crystal, space group, case, method, result, measured
orthorhombic Co2Ga4Mn, Immm, -, DFT-r2SCAN, net magnetic moment μ 0.00 μB per atom, -
tetragonal Al2LaPd2, P4/nmm, (100)-oriented surface, r2SCAN+rVV10, γ_surf 1.45 J/m^2, -
orthorhombic AuBrS2, C222_1, (010)-oriented surface, r2SCAN+rVV10, γ_surf 0.12 J/m^2, -
rhombohedral La4ScTe5, R-3m, -, r2SCAN+rVV10, G 25 GPa; elastic modulus (E) 67 GPa, -
tetragonal AgAlMg2Se4, I-42m, neutral selenium vacancy (V_Se), DFT-r2SCAN, change in total cell magnetization due to one vacancy 0.00 μ_B, -
monoclinic CaGa3LaOS6, P2_1, (10-2)-oriented surface, DFT-r2SCAN, γ_surf 0.68 J/m^2, -
monoclinic As3Ga5Te3, Cm, -, DFT-r2SCAN, V/N 26.5 Å^3/atom, -
FeIr8, I4/mmm, (301) surface, DFT-r2SCAN, r²SCAN ΔE_ads(H) -0.60 eV; r²SCAN ΔE_ads(O) 0.29 eV; hydrogen adsorption energy minus oxygen adsorption energy with the r2SCAN meta-GGA functional -0.89 eV, -
triclinic N4O8Zr7, P1, interstitial hydrogen (H_i), DFT-r2SCAN, V(host + one H atom) − V(host) 3.0 Å^3; H-induced change in net cell magnetic moment (one atom added) 0.00 μ_B, -
zinc-blende aluminium arsenide, -, (110)-oriented surface, DFT-r2SCAN, IP 5.62 eV, AlAs (F-43m): ionisation energy 6 eV
gamma-Bi2MoO6, -, pH: 7, "a Pourbaix diagram (r2SCAN, with tabulated energies of ions and oxides)", Pourbaix decomposition energy at pH 7 and 1.23 V 0.00 eV atom⁻¹; atomic fraction lost to dissolution or gas evolution at pH 7 and 1.23 V (excluding O and H) 0.00 %; volume of oxygen-bearing solid decomposition products relative to the original volume at 1.23 V and pH 7 0.0, -
monoclinic Ag2GaTe3, Cc, -, r2SCAN+rVV10, V/N 30.3 Å^3/atom, -
Hf2CoAl3, R-3m, -, DFT-r2SCAN, V/N 16.2 Å^3/atom, -
tetragonal Ge2La4Sb, I-42d, -, DFT-r2SCAN, V/N 30.7 Å^3/atom, -
monoclinic Mn3Pd7, C2/m, (110)-oriented surface, DFT-r2SCAN, γ_surf 1.76 J/m^2, -
Li2GeO3, Cmc21, -, DFT-r2SCAN, G 45 GPa; elastic modulus (E) 112 GPa, -